Within DFT-PBEsol, Ni substituting for Si in Co2ZnSi in Fm-3m (1 in 8) is found to have a cell parameter a of 5.556 Å, an average distance from the dopant site to its 8 nearest neighbors of 2.464 Å and a ΔV_atom/V_atom of 0.032 %.
Within DFT (r2SCAN), Ga4Al4N7P in Cm is found to have a cell parameter a of 21.73 Å, a b of 3.230 Å and a unit-cell parameter c of 5.601 Å.
As measured, KPO2F2 (Pnma) has a = 8.039, b = 6.205, c = 7.635 Å (diffraction, on the paper's own axes). Within hybrid DFT (HSE06), potassium difluorophosphate (KPO2F2) in #62 is found to have a cell parameter a of 8.126 Å, a b of 6.201 Å and a unit-cell parameter c of 7.846 Å.
Within DFT (r2SCAN), sodium substituting for silver in lunar caustic (AgNO3) in #18 (1 in 8) is found to have a cell parameter a of 3.842 Å, a b of 6.466 Å, a unit-cell parameter c of 5.264 Å, an average distance from the dopant site to its 6 nearest neighbors of 2.399 Å and a ΔV_atom/V_atom of -0.648 %.
Mercury substituting for boron (site 3 of 3) in AlBAs2 in #8 (1 in 8) was studied in DFT (r2SCAN), where its cell parameter a equals 13.21 Å, its b equals 7.483 Å, its unit-cell parameter c equals 6.475 Å, its average distance from the dopant site to its 4 nearest neighbors equals 2.587 Å and its ΔV_atom/V_atom equals 3.623 %.
ScZrN2 in #123 was studied in DFT (r2SCAN), where its cell parameter a equals 3.213 Å, its unit-cell parameter c equals 4.530 Å, its ρ_calc equals 5.830 g/cm3, its mean nearest-neighbour (NN) spacing equals 2.265 Å and its shortest nearest-neighbor distance equals 2.265 Å.
Ga4TeSe2S in #156 was studied in r²SCAN+D3(BJ), where its cell parameter a equals 3.799 Å and its unit-cell parameter c equals 16.07 Å.
Within DFT (r2SCAN), indium substituting for germanium in Ni9Ge2As in #123 (1 in 8) is found to have a cell parameter a of 3.550 Å, a unit-cell parameter c of 10.66 Å, an average distance from the dopant site to its 12 nearest neighbors of 2.583 Å and a ΔV_atom/V_atom of 1.145 %.
Aluminum substituting for germanium in LaZn2GaGe in #67 (1 in 6) was studied in DFT (r2SCAN), where its cell parameter a equals 6.057 Å, its b equals 6.098 Å, its unit-cell parameter c equals 10.57 Å, its average distance from the dopant site to its 5 nearest neighbors equals 2.543 Å and its ΔV_atom/V_atom equals 0.213 %.
Within DFT-PBEsol, Co3AgCu3 in P63mc is found to have a cell parameter a of 2.550 Å and a unit-cell parameter c of 29.34 Å.
Germanium substituting for gallium in Y2Ir3Ga in #166 (1 in 4) was studied in DFT (r2SCAN), where its cell parameter a equals 5.545 Å, its unit-cell parameter c equals 12.05 Å, its average distance from the dopant site to its 6 nearest neighbors equals 2.557 Å and its ΔV_atom/V_atom equals -0.088 %.
Within DFT (r2SCAN), germanium substituting for aluminum (next to 1 As and 3 P) in Ga5Al2P4As3 in #160 (1 in 6) is found to have a cell parameter a of 3.934 Å, a unit-cell parameter c of 67.15 Å, an average distance from the dopant site to its 4 nearest neighbors of 2.462 Å and a ΔV_atom/V_atom of 0.334 %.
Within r²SCAN+rVV10, gallium substituting for chromium in Cu2CrSe4 in #111 (1 in 4) is found to have a cell parameter a of 5.424 Å, a unit-cell parameter c of 5.290 Å, an average distance from the dopant site to its 4 nearest neighbors of 2.431 Å and a ΔV_atom/V_atom of -0.477 %.
V3GaC2 in #194 was studied in DFT (r2SCAN), where its cell parameter a equals 2.919 Å and its unit-cell parameter c equals 17.60 Å.
Within DFT (r2SCAN), lithium substituting for manganese in AlB2-type manganese diboride in #191 (1 in 8) (remark: not the ground state) is found to have a cell parameter a of 2.970 Å, a unit-cell parameter c of 2.980 Å, an average distance from the dopant site to its 12 nearest neighbors of 2.253 Å and a ΔV_atom/V_atom of -4.312 %.
Within DFT (r2SCAN), Na2PtS2 in #36 is found to have a cell parameter a of 3.560 Å, a b of 10.36 Å and a unit-cell parameter c of 10.85 Å.
Hf2NbCr2N5 in R3m was studied in DFT (r2SCAN), where its cell parameter a equals 3.099 Å and its unit-cell parameter c equals 37.66 Å.
Within DFT (r2SCAN), barium substituting for lutetium in scheelite-type lutetium vanadate in #88 (1 in 4) is found to have a cell parameter a of 5.058 Å, a unit-cell parameter c of 11.48 Å, an average distance from the dopant site to its 8 nearest neighbors of 2.606 Å and a ΔV_atom/V_atom of 8.142 %.
In the lab, MgGeO3 (C2/c) shows a = 9.604, b = 8.937, c = 5.16 Å (298 K, X-ray powder diffraction, on the paper's own axes). clinopyroxene magnesium metagermanate was studied in hybrid DFT (HSE06), where its cell parameter a equals 9.624 Å, its b equals 8.958 Å, its unit-cell parameter c equals 5.167 Å and its β (conventional cell) equals 101.1 deg.
Within DFT (r2SCAN), Mg6CdZnO8 in #65 is found to have a cell parameter a of 6.077 Å, a b of 17.25 Å and a unit-cell parameter c of 3.027 Å.
Within DFT (r2SCAN), Ba6Pt2PdAu in #146 is found to have a cell parameter a of 7.911 Å and a unit-cell parameter c of 22.41 Å.
ZrTiPd in #123 was studied in DFT (r2SCAN), where its cell parameter a equals 3.189 Å and its unit-cell parameter c equals 10.63 Å.
Within r²SCAN+D3(BJ), vanadium substituting for molybdenum in 3R-moly disulfide (1 in 12) is found to have a cell parameter a of 3.178 Å, a unit-cell parameter c of 18.13 Å, an average distance from the dopant site to its 6 nearest neighbors of 2.346 Å and a ΔV_atom/V_atom of -1.268 %.
CuIn2SbSe2 in #22 was studied in DFT (r2SCAN), where its cell parameter a equals 6.154 Å, its b equals 6.157 Å, its unit-cell parameter c equals 17.72 Å, its ρ_calc equals 5.669 g/cm3, its mean nearest-neighbour (NN) spacing equals 2.585 Å and its Cu–neighbour distance averaged over the 4 closest atoms equals 2.465 Å.
Carbon substituting for aluminum in chalcopyrite silver aluminum ditelluride (1 in 8) was studied in DFT (r2SCAN), where its cell parameter a equals 6.344 Å, its unit-cell parameter c equals 11.88 Å, its average distance from the dopant site to its 4 nearest neighbors equals 2.332 Å and its ΔV_atom/V_atom equals -2.778 %.
Within rev-vdW-DF2, WMoO4 in P-6m2 (under +2% of biaxial strain in the (0001) plane) is found to have a cell parameter a of 2.881 Å and a unit-cell parameter c of 9.923 Å.
Within DFT (r2SCAN), Ge substituting for Sn in Ag3SnSe3 in R-3 (1 in 4) is found to have a cell parameter a of 7.321 Å, a unit-cell parameter c of 21.37 Å, an average distance from the dopant site to its 6 nearest neighbors of 2.879 Å and a ΔV_atom/V_atom of -0.754 %.
Nb8FeS9 in R3m (close pair) was studied in DFT (r2SCAN), where its cell parameter a equals 9.892 Å, its unit-cell parameter c equals 19.80 Å and its minimum Fe–Fe separation equals 3.238 Å.
Lead substituting for silicon (9-fold site) in alpha-pentatantalum trisilicide (8.33% Pb) was studied in DFT (r2SCAN), where its cell parameter a equals 6.588 Å, its unit-cell parameter c equals 11.93 Å, its average distance from the dopant site to its 9 nearest neighbors equals 2.735 Å and its ΔV_atom/V_atom equals 2.485 %.
YCo2Ge2 in #67 was studied in DFT (r2SCAN), where its cell parameter a equals 5.669 Å, its b equals 5.670 Å and its unit-cell parameter c equals 9.618 Å.
Within DFT (r2SCAN), gallium substituting for cadmium (site 1 of 5) in ordered CdS0.2Se0.8 in #8 (1 in 15) is found to have a cell parameter a of 14.25 Å, a b of 4.306 Å, a unit-cell parameter c of 10.50 Å, an average distance from the dopant site to its 4 nearest neighbors of 2.492 Å and a ΔV_atom/V_atom of -0.333 %.
Mercury substituting for aluminum in Mg6ZnAl in #187 (1 in 6) was studied in DFT (r2SCAN), where its cell parameter a equals 6.145 Å, its unit-cell parameter c equals 4.921 Å, its average distance from the dopant site to its 12 nearest neighbors equals 3.052 Å and its ΔV_atom/V_atom equals -0.048 %.